{"compound": "hexagonal SiGe", "space_group": "P63/mmc", "method": "PET-OMAD-S (machine-learned potential)", "G_H [GPa]": 27.41, "Young's modulus (Voigt–Reuss–Hill average) [GPa]": 73.93, "ΔE (vs. Imm2 phase) [meV atom⁻¹]": 263.0}
{"compound": "monoclinic SnGeSb4Te8", "space_group": "C2/m", "method": "MACE-MPA-0 (machine-learned potential)", "G_H [GPa]": 10.68, "Young's modulus (Voigt–Reuss–Hill average) [GPa]": 29.31}
{"compound": "hexagonal diamond Si", "space_group": "P63/mmc", "method": "DFT-LDA", "G_H [GPa]": 64.55, "Young's modulus (Voigt–Reuss–Hill average) [GPa]": 158.4, "ΔE (vs. R-3 phase) [meV atom⁻¹]": -123.4, "expt.": "Si (Fd-3m): shear modulus = 64 GPa (300 K); Si (diamond, Fd-3m): Young's modulus = 169 GPa (298 K, in the (111) plane)"}
{"compound": "monoclinic Ga2AlPAs2", "space_group": "Pm", "method": "GFN1-xTB (tight binding)", "G_H [GPa]": 30.43, "Young's modulus (Voigt–Reuss–Hill average) [GPa]": 77.55}
{"compound": "IrMnO4", "space_group": "Cmmm", "method": "PET-OMat-S (machine-learned potential)", "remark": "not the ground state", "G_H [GPa]": 61.12, "Young's modulus (Voigt–Reuss–Hill average) [GPa]": 157.3}
{"compound": "Cu3Au-type PdCu3", "method": "EAM (force field)", "G_H [GPa]": 31.62, "Young's modulus (Voigt–Reuss–Hill average) [GPa]": 87.39, "second-order elastic constant C11 [GPa]": 140.6, "second-order elastic constant C12 [GPa]": 114.7, "second-order elastic constant C44 [GPa]": 56.52, "ν_VRH": 0.382}
{"compound": "orthorhombic Ga2AlN2Sb", "space_group": "Imm2", "method": "PET-MAD-S 1.6 (machine-learned potential)", "remark": "doubtful: it relaxed to a cell whose proportions differ from the given one's by over 8%", "G_H [GPa]": 17.77, "Young's modulus (Voigt–Reuss–Hill average) [GPa]": 47.55}
{"compound": "orthorhombic LiGePO5", "space_group": "Pnma", "method": "CHGNet 0.3.0 (machine-learned potential)", "G_H [GPa]": 54.76, "Young's modulus (Voigt–Reuss–Hill average) [GPa]": 138.9, "ν_VRH": 0.269, "longitudinal sound speed in the polycrystalline material [km/s]": 6.698, "polycrystalline shear wave velocity [km/s]": 3.768, "Θ_D (elastic) [K]": 574.5}
{"compound": "orthorhombic NbNF", "space_group": "Pmn21", "method": "SevenNet-0 (machine-learned potential)", "G_H [GPa]": 45.82, "Young's modulus (Voigt–Reuss–Hill average) [GPa]": 122.9, "ν_VRH": 0.341, "longitudinal sound speed in the polycrystalline material [km/s]": 6.015, "polycrystalline shear wave velocity [km/s]": 2.956, "Θ_D (elastic) [K]": 417.2}
{"compound": "monoclinic MgZnO2", "space_group": "Cm", "method": "SevenNet-l3i5 (machine-learned potential)", "G_H [GPa]": 41.64, "Young's modulus (Voigt–Reuss–Hill average) [GPa]": 111.9, "ν_VRH": 0.344, "longitudinal sound speed in the polycrystalline material [km/s]": 6.535, "polycrystalline shear wave velocity [km/s]": 3.187, "Θ_D (elastic) [K]": 461.5}
{"compound": "tetragonal Ga2AlAs3", "space_group": "I-4m2", "system": "with the lattice vectors of In2AlAs3", "method": "PET-OMAD-S (machine-learned potential)", "G_H [GPa]": 33.70, "Young's modulus (Voigt–Reuss–Hill average) [GPa]": 75.86, "second-order elastic constant C11 [GPa]": 82.42, "second-order elastic constant C12 [GPa]": 2.46, "second-order elastic constant C13 [GPa]": 16.34, "second-order elastic constant C33 [GPa]": 68.81}
{"compound": "monoclinic Co3Ni2Si10", "space_group": "C2/m", "method": "PET-OMat-S (machine-learned potential)", "G_H [GPa]": 53.56, "Young's modulus (Voigt–Reuss–Hill average) [GPa]": 144.0, "ν_VRH": 0.345, "longitudinal sound speed in the polycrystalline material [km/s]": 6.768, "polycrystalline shear wave velocity [km/s]": 3.295, "Θ_D (elastic) [K]": 469.9}
{"compound": "tetragonal CGeSi14", "space_group": "P-42m", "method": "GFN1-xTB (tight binding)", "G_H [GPa]": 49.48, "Young's modulus (Voigt–Reuss–Hill average) [GPa]": 126.4, "second-order elastic constant C11 [GPa]": 143.0, "second-order elastic constant C12 [GPa]": 70.57, "second-order elastic constant C13 [GPa]": 70.56, "second-order elastic constant C33 [GPa]": 140.0}
{"compound": "monoclinic Zn4S3Te", "space_group": "Cm", "method": "MACE-MPA-0 (machine-learned potential)", "G_H [GPa]": 26.16, "Young's modulus (Voigt–Reuss–Hill average) [GPa]": 68.36}
{"compound": "tetragonal BaCu3Ga4", "space_group": "P4/mmm", "method": "PET-OMat-S (machine-learned potential)", "G_H [GPa]": 21.98, "Young's modulus (Voigt–Reuss–Hill average) [GPa]": 58.32, "second-order elastic constant C11 [GPa]": 93.04, "second-order elastic constant C12 [GPa]": 28.23, "second-order elastic constant C13 [GPa]": 44.64, "second-order elastic constant C33 [GPa]": 83.84}
{"compound": "antifluorite Rb2Se", "space_group": "Fm-3m", "method": "GGA-PBEsol", "G_H [GPa]": 7.06, "Young's modulus (Voigt–Reuss–Hill average) [GPa]": 18.41, "second-order elastic constant C11 [GPa]": 26.94, "second-order elastic constant C12 [GPa]": 9.99, "second-order elastic constant C44 [GPa]": 6.25}
{"compound": "CuCdO2", "space_group": "P3m1", "method": "MACE-MPA-0 (machine-learned potential)", "G_H [GPa]": 14.65, "Young's modulus (Voigt–Reuss–Hill average) [GPa]": 41.83, "second-order elastic constant C11 [GPa]": 120.2, "second-order elastic constant C12 [GPa]": 89.77, "second-order elastic constant C13 [GPa]": 75.02, "second-order elastic constant C33 [GPa]": 150.1}
{"compound": "zinc-blende LiBr", "method": "RPBE", "G_H [GPa]": 7.27, "Young's modulus (Voigt–Reuss–Hill average) [GPa]": 19.19, "energy relative to the rock-salt phase [meV atom⁻¹]": -65.69, "ν_VRH": 0.320, "longitudinal sound speed in the polycrystalline material [km/s]": 3.233, "expt.": "LiBr (Fm-3m): longitudinal speed of sound = 3.621 km/s (isotropic speed); LiBr (NaCl structure, Fm-3m): Young's modulus = 37.67 GPa (polycrystal, 298 K, Voigt-Reuss-Hill average of single-crystal constants, from single-crystal elastic constants); LiBr (rock salt, Fm-3m): shear modulus = 15.06 GPa (295 K, Hill average of single-crystal elastic constants, ultrasonic pulse), Poisson's ratio = 0.253 (295 K, Hill average of single-crystal elastic constants, ultrasonic pulse)"}
{"compound": "Co3PtNi8", "space_group": "C2/m", "method": "MACE-MPA-0 (machine-learned potential)", "G_H [GPa]": 107.3, "Young's modulus (Voigt–Reuss–Hill average) [GPa]": 277.2}
{"compound": "orthorhombic ZrTi3Si4", "space_group": "Pmmm", "method": "PET-OMAD-S (machine-learned potential)", "G_H [GPa]": 41.00, "Young's modulus (Voigt–Reuss–Hill average) [GPa]": 111.0, "ν_VRH": 0.354, "longitudinal sound speed in the polycrystalline material [km/s]": 6.140, "polycrystalline shear wave velocity [km/s]": 2.919, "Θ_D (elastic) [K]": 396.6}
{"compound": "monoclinic Zr4VCr2N7", "space_group": "C2/m", "method": "MACE-MPA-0 (machine-learned potential)", "G_H [GPa]": 104.1, "Young's modulus (Voigt–Reuss–Hill average) [GPa]": 268.3, "ν_VRH": 0.289, "longitudinal sound speed in the polycrystalline material [km/s]": 7.213, "polycrystalline shear wave velocity [km/s]": 3.929, "Θ_D (elastic) [K]": 589.0}
{"compound": "S", "space_group": "P3121", "method": "GGA-PBE", "G_H [GPa]": 3.71, "Young's modulus (Voigt–Reuss–Hill average) [GPa]": 9.28, "second-order elastic constant C11 [GPa]": 1.72, "second-order elastic constant C12 [GPa]": 0.61, "second-order elastic constant C13 [GPa]": 1.04, "expt.": "S (Fddd): Young's modulus = 19.5 GPa; S (orthorhombic, Fddd): shear modulus = 5.3 GPa (single crystal, 298 K, isotropic average)"}
{"compound": "TaMnNiAl", "space_group": "F-43m", "method": "PET-OMat-S (machine-learned potential)", "G_H [GPa]": 67.39, "Young's modulus (Voigt–Reuss–Hill average) [GPa]": 181.0, "second-order elastic constant C11 [GPa]": 238.5, "second-order elastic constant C12 [GPa]": 169.0, "second-order elastic constant C44 [GPa]": 104.8, "ν_VRH": 0.343}
{"compound": "cubic MoCo3", "space_group": "Pm-3m", "system": "with the lattice vectors of NbCo3", "method": "PET-OMat-S (machine-learned potential)", "G_H [GPa]": 101.5, "Young's modulus (Voigt–Reuss–Hill average) [GPa]": 256.8, "second-order elastic constant C11 [GPa]": 272.9, "second-order elastic constant C12 [GPa]": 137.2, "second-order elastic constant C44 [GPa]": 132.9, "ν_VRH": 0.265}
{"compound": "2H-SiC", "space_group": "P63mc", "system": "hexagonal wurtzite as starting point", "method": "vdW-DF-cx", "G_H [GPa]": 187.3, "Young's modulus (Voigt–Reuss–Hill average) [GPa]": 437.6, "ΔE (vs. P-6m2 phase) [meV atom⁻¹]": -597.1, "ν_VRH": 0.168, "Vickers hardness (empirical model) [GPa]": 28.28, "expt.": "SiC (6H, P63mc): Knoop hardness = 2480 kgf/mm²; SiC (alpha, P63mc): Poisson's ratio = 0.14 (ceramic, 298 K, hot-pressed); SiC (α (hexagonal), P63mc): Young's modulus = 440 GPa; SiC (α, P63mc): shear modulus = 191 GPa (ceramic, extrapolated to zero porosity)"}
{"compound": "trigonal YSc2N3", "space_group": "P-3m1", "method": "revPBE", "G_H [GPa]": 132.3, "Young's modulus (Voigt–Reuss–Hill average) [GPa]": 315.9, "second-order elastic constant C11 [GPa]": 353.8, "second-order elastic constant C12 [GPa]": 87.88, "second-order elastic constant C13 [GPa]": 73.75, "second-order elastic constant C33 [GPa]": 369.9}
{"compound": "trigonal Cd2SeTe", "space_group": "P3m1", "method": "GGA-PBEsol", "G_H [GPa]": 14.02, "Young's modulus (Voigt–Reuss–Hill average) [GPa]": 38.16, "second-order elastic constant C11 [GPa]": 65.85, "second-order elastic constant C12 [GPa]": 38.76, "second-order elastic constant C13 [GPa]": 32.21, "second-order elastic constant C33 [GPa]": 74.10}
{"compound": "SnSiO4", "space_group": "F-43m", "method": "rigid-ion Morse (force field)", "G_H [GPa]": 23.35, "Young's modulus (Voigt–Reuss–Hill average) [GPa]": 64.88, "second-order elastic constant C11 [GPa]": 113.3, "second-order elastic constant C12 [GPa]": 89.60, "second-order elastic constant C44 [GPa]": 36.68}
{"compound": "cubic KCdF3", "method": "r²SCAN", "G_H [GPa]": 23.99, "Young's modulus (Voigt–Reuss–Hill average) [GPa]": 64.23, "second-order elastic constant C11 [GPa]": 131.6, "second-order elastic constant C12 [GPa]": 33.66, "second-order elastic constant C44 [GPa]": 14.23, "ν_VRH": 0.339}
{"compound": "tetragonal SnSi2Ge3", "space_group": "I-4m2", "method": "GGA-PBE", "G_H [GPa]": 44.78, "Young's modulus (Voigt–Reuss–Hill average) [GPa]": 108.4, "second-order elastic constant C11 [GPa]": 129.2, "second-order elastic constant C12 [GPa]": 17.51, "second-order elastic constant C13 [GPa]": 40.13, "second-order elastic constant C33 [GPa]": 108.7}
{"compound": "trigonal Li2PtC2", "space_group": "P-3m1", "method": "SevenNet-0 (machine-learned potential)", "G_H [GPa]": 23.44, "Young's modulus (Voigt–Reuss–Hill average) [GPa]": 62.48, "second-order elastic constant C11 [GPa]": 46.90, "second-order elastic constant C12 [GPa]": 29.17, "second-order elastic constant C13 [GPa]": 34.55, "second-order elastic constant C33 [GPa]": 489.5}
{"compound": "NaHgP", "space_group": "P4/nmm", "method": "GGA-PBE", "G_H [GPa]": 14.62, "Young's modulus (Voigt–Reuss–Hill average) [GPa]": 39.19, "second-order elastic constant C11 [GPa]": 75.89, "second-order elastic constant C12 [GPa]": 17.80, "second-order elastic constant C13 [GPa]": 27.38, "second-order elastic constant C33 [GPa]": 70.35}